Simulation summary

tetrataenite (FeNi), (101) facet / r²SCAN / r2SCAN energy change on adsorption of CO2 without dissociation -0.31 eV
C2 Cr3 Ga2 V1 (P3m1) / r²SCAN / ΔH_f -0.21 eV atom⁻¹
Ba3 O7 Pt2 (Cc) / r2SCAN+rVV10 (remark: the magnetic order is undecided) / maximum local magnetic moment 0.32 Bohr magnetons / magnetisation μ_0M 0.06 T / magnetic energy difference ΔE = E_other − E_FM (lowest-energy other order) 2 meV per magnetic atom
Ca3 O8 V2 (R-3m) / HSE06 / computed band gap 5.10 eV [experiment: Ca3 O8 V2 (R3c): band gap 3.55 eV (powder, UV-vis diffuse reflectance)]
(2-10)-oriented Hg7 In32 Se24 Tc1 surface (P1) / r2SCAN+rVV10 (remark: perhaps lowered by a distortion) / surface energy γ 0.45 J m-2
Cu8 H1 (Fm-3m), NSP calculation / r²SCAN / ΔH_f 0.05 eV atom⁻¹
ZnCN2 (R-3m), (01-12) surface / r²SCAN / ionization potential (IP) 5.27 eV
ordered ScTe0.5Se0.5 (R-3m) / r²SCAN / ΔH_f -1.55 eV atom⁻¹